Calculations on diamond-cubic Ge [Fd-3m] with PET-MAD-S 1.6 (machine-learned potential) yield a G_Hill of 35.91 GPa, an E_VRH of 89.78 GPa, a relative total energy (P43212 phase taken as zero) of -201.9 meV per atom, a ν_VRH of 0.250, a HV (empirical estimate) of 5.423 GPa and a polycrystalline longitudinal sound velocity of 4.533 km/s. In the lab, it shows a shear modulus of 55 GPa (polycrystal, 298 K), a Young's modulus of 133 GPa (polycrystal, 298 K), a Poisson's ratio of 0.27 (diamond, 300 K), a Knoop hardness of 7.65 GPa and a longitudinal speed of sound of 5400 m/s (low frequency). Calculations on ordered HgSe0.5Te0.5 [P3m1] with PET-OMat-S (machine-learned potential) yield a G_Hill of 13.13 GPa, an E_VRH of 35.08 GPa, a C11 of 53.85 GPa, a C12 of 29.63 GPa, a C13 of 22.61 GPa and a C33 of 62.89 GPa. Calculations on ScTaBO [P-6m2] with MACE-MPA-0 (machine-learned potential) yield a G_Hill of 117.4 GPa, an E_VRH of 303.1 GPa, a C11 of 399.4 GPa, a C12 of 157.9 GPa, a C13 of 174.8 GPa and a C33 of 359.6 GPa. Calculations on Co2AgCu [P-6m2] with EAM (force field) yield a G_Hill of 44.38 GPa, an E_VRH of 120.5 GPa, a C11 of 201.4 GPa, a C12 of 124.1 GPa, a C13 of 96.30 GPa and a C33 of 230.1 GPa. Calculations on LiRuN [P63mc] with SevenNet-0 (machine-learned potential) yield a G_Hill of 12.43 GPa, an E_VRH of 34.20 GPa, a C11 of 125.0 GPa, a C12 of 69.20 GPa, a C13 of 35.79 GPa and a C33 of 30.07 GPa. Calculations on Cr4AlPbC2 [P-6m2] with PET-OMat-S (machine-learned potential) yield a G_Hill of 45.15 GPa, an E_VRH of 120.7 GPa, a C11 of 215.1 GPa, a C12 of 71.93 GPa, a C13 of 84.20 GPa and a C33 of 199.0 GPa. Calculations on TiTa2Nb2N5 [R3m] with PET-OMat-S (machine-learned potential) yield a G_Hill of 83.71 GPa, an E_VRH of 228.0 GPa, a C11 of 382.3 GPa, a C12 of 164.5 GPa, a C13 of 265.8 GPa and a C33 of 336.0 GPa. Calculations on InAlO3 [R32] with MACE-MPA-0+D3(BJ) (machine-learned potential) yield a G_Hill of 89.67 GPa, an E_VRH of 233.1 GPa, a C11 of 345.8 GPa, a C12 of 163.9 GPa, a C13 of 116.6 GPa and a C33 of 283.3 GPa.